BC8 Si
functional: DFT (PBEsol)
volume: 18 Å³ per atom
experimental value: volume = 18.26 Å³/atom (diffraction)